DFT results

According to PBEsol, Cd2GeSiN4 [I-4, #82] has a lowest q = 0 optical phonon frequency ν_opt (minus sign if imaginary) of 120.4 cm^-1, an ε∞ (isotropic average) of 6.254, a polarization-averaged long-wavelength refractive index of 2.501 and a birefringence (ne − no) of -0.047.

At the LDA level, InGa4P3As2 [R3m, #160] shows a formation enthalpy of -0.33 eV atom⁻¹.

At the HSE06 level, GeS2 [P41212, #92] shows a formation enthalpy of -0.32 eV atom⁻¹. In experiments on GeS2 (P21/c), the formation enthalpy is -125 kJ/mol (at 298 K, by fluorine bomb calorimetry).

According to PBEsol, In2S2Se [I41md, #109] has a polarization-averaged long-wavelength refractive index of 2.284.

At the r2SCAN level, MgZn5S3Se3 [P3m1, #156] (+1.2% biaxial strain in the (0001) plane) shows a cell parameter a of 3.984 angstrom, a length of lattice vector c of 19.24 angstrom, a ρ_calc of 4.296 g/cc, a nearest-neighbor distance averaged over all atoms of 2.385 angstrom, a shortest bond length from Mg to its first coordination sphere of 2.433 angstrom and a d_max from Mg to its first coordination shell of 2.587 angstrom.

At the HISS+SOC level, BaZrPt [P4/nmm, #129] shows a mean atomic volume of 28.9 Å³/atom.

According to mBJ, MgCd4SeTe4 [Imm2] has a calculated VBM–CBM gap of 1.86 eV.

At the r2SCAN level, BaO2 [Immm] shows a mean atomic volume of 18.3 Å³/atom. In the lab, BaO2 (I4/mmm) shows a volume of 16.33 Å³/atom (diffraction).

According to PET-OMAD-S (machine-learned potential), Sr2PdPtGe6 [Amm2] has a Hill shear modulus of 27.89 GPa, a Hill Young's modulus EH of 74.86 GPa, a Poisson's ratio (Hill) of 0.342, a polycrystalline P-wave velocity of 3.935 km/s, an isotropic aggregate VS of 1.928 km/s and a θD from elastic constants of 236.7 K.

According to HSE06, TiNbP2 [P-3m1] (on the lattice of TiWP2) has a lowest q = 0 optical phonon frequency ν_opt (minus sign if imaginary) of 232.8 cm^-1.

At the r2SCAN level, Tl2ZrBr6 [C2/m, #12] shows a mean atomic volume of 33.4 Å³/atom.

At the r2SCAN level, NbMnFe [Imma] shows a DOS near EF (about ±0.2 eV) of 1.194 states/eV per atom.

At the HSE06 level, CuBTeSe [Cc, #9] (remark: without LO-TO splitting) shows a highest-frequency Γ mode without LO–TO splitting of 579 cm^-1.

According to r²SCAN-L, CaZnGe [P4/nmm, #129] has a formation enthalpy of -0.54 eV atom⁻¹.

At the HISS level, C54 TiSi2 shows a DOS near EF (about ±0.2 eV) of 0.257 states/eV per atom.

According to PBEsol, Zr3WSi2 [Fmm2, #42] has a mean atomic volume of 17.4 Å³/atom.

According to HSE12s+SOC, Pd3PtSn4 [Pm] has a calculated VBM–CBM gap of 0.00 eV.

According to HISS, In2AlAs3 [P3m1] (on the lattice of In2AlSb3) has a calculated VBM–CBM gap of 0.00 eV.

At the HSE12s level, Sc2Pd2CuAu [Amm2, #38] shows a mean atomic volume of 17.0 Å³/atom.

According to r2SCAN, Hg2Zn3S4Se [I-4m2] has a ρ_calc of 5.925 g/cc, a nearest-neighbor distance averaged over all atoms of 2.422 angstrom, a cell parameter a of 3.958 angstrom, a length of lattice vector c of 28.79 angstrom and an average Hg-site bond length (4 nearest neighbors) of 2.597 angstrom.

According to r2SCAN, CuO [P42/mmc, #131] (remark: without LO-TO splitting) has a highest-frequency Γ mode without LO–TO splitting of 537 cm^-1. In the lab, CuO (monoclinic tenorite, C2/c) shows a highest zone-centre phonon of 633.5 cm⁻¹ (powder, in situ Raman).

At the vdW-DF-C09 level, PtAg2CuAl4 [P3m1, #156] shows a formation enthalpy of -0.33 eV atom⁻¹.

According to r2SCAN, Ga4P2AsSb [P3m1, #156] (-1% uniaxial strain along [1-100]) has a mean atomic volume of 22.8 Å³/atom.

At the LAK level, Cd3HgSSe3 [Amm2, #38] shows a mean atomic volume of 29.7 Å³/atom.